Simulation summary

iron iridium selenide (FeIrSe3) in Cmc21 by DFT-LDA => density of states within about 0.2 eV of the Fermi energy 0.427 states/eV per atom
iridium palladium silicide (IrPdSi) in P4/nmm, in the unit cell of IrNiSi by r2SCAN-L => density of states within about 0.2 eV of the Fermi energy 0.582 states/eV per atom
Ga2B2N3P in R3m by MS-PBEl => density of states within about 0.2 eV of the Fermi energy 0.152 states/eV per atom
NpN2 in Fm-3m by PBEsol+SOC (remark: doubtful) => density of states within about 0.2 eV of the Fermi energy 1.082 states/eV per atom, maximum spin magnetic moment on a single atom 0.052 Bohr magnetons, magnitude of the largest atomic orbital magnetic moment 0.052 Bohr magnetons
Mn3Sn intermetallic in Fm-3m by HSE12 (remark: not the ground state) => density of states within about 0.2 eV of the Fermi energy 0.456 states/eV per atom, spin polarization P close to the Fermi level -63.53 %, maximum spin magnetic moment on a single atom 4.283 Bohr magnetons; vs measured: Mn3Sn (P63/mmc): ordered moment 3 μB (for Mn, by neutron diffraction)
ScMnGa intermetallic in P4/nmm by DFT-LDA => density of states within about 0.2 eV of the Fermi energy 0.978 states/eV per atom, spin polarization P close to the Fermi level 18.36 %, modulus of rigidity (Hill average) 31.03 GPa, Hill Young's modulus EH 84.21 GPa, single-crystal elastic constant C11 99.12 GPa, single-crystal elastic constant C12 91.98 GPa
Nb5Pt2 in I4/mmm by HSE => density of states within about 0.2 eV of the Fermi energy 0.717 states/eV per atom
MnCo2Ni5 in Cmmm by LDA (VWN) => density of states within about 0.2 eV of the Fermi energy 1.302 states/eV per atom, spin polarization P close to the Fermi level -29.65 %, maximum spin magnetic moment on a single atom 2.573 Bohr magnetons
CrRu3Co2 intermetallic in Amm2 by r²SCAN => density of states within about 0.2 eV of the Fermi energy 1.026 states/eV per atom
Co2WAl2 intermetallic in I4/mmm by GGA-PBEsol => density of states within about 0.2 eV of the Fermi energy 1.431 states/eV per atom, spin polarization P close to the Fermi level -63.71 %, maximum spin magnetic moment on a single atom 0.748 Bohr magnetons
WC-type zirconium monotelluride by rMS-RPBEl => density of states within about 0.2 eV of the Fermi energy 0.144 states/eV per atom
HfTa4Fe intermetallic in C2/m by r²SCAN => density of states within about 0.2 eV of the Fermi energy 1.010 states/eV per atom, spin polarization P close to the Fermi level 0.74 %, maximum spin magnetic moment on a single atom 1.776 Bohr magnetons
MnAl4 intermetallic in I4/m by GGA-PBEsol => density of states within about 0.2 eV of the Fermi energy 0.520 states/eV per atom, spin polarization P close to the Fermi level -27.76 %, maximum spin magnetic moment on a single atom 1.437 Bohr magnetons
Y3Pd2Al intermetallic in P4/mmm by r²SCAN => density of states within about 0.2 eV of the Fermi energy 0.570 states/eV per atom
Y3HfO in Pm-3m by r²SCAN => density of states within about 0.2 eV of the Fermi energy 1.177 states/eV per atom, modulus of rigidity (Hill average) 31.32 GPa, Hill Young's modulus EH 83.04 GPa, single-crystal elastic constant C11 96.02 GPa, single-crystal elastic constant C12 71.08 GPa, single-crystal elastic constant C44 56.97 GPa
FeCo4In5 intermetallic in P4/mmm by GGA-PBEsol => density of states within about 0.2 eV of the Fermi energy 0.835 states/eV per atom, spin polarization P close to the Fermi level -12.29 %, maximum spin magnetic moment on a single atom 2.233 Bohr magnetons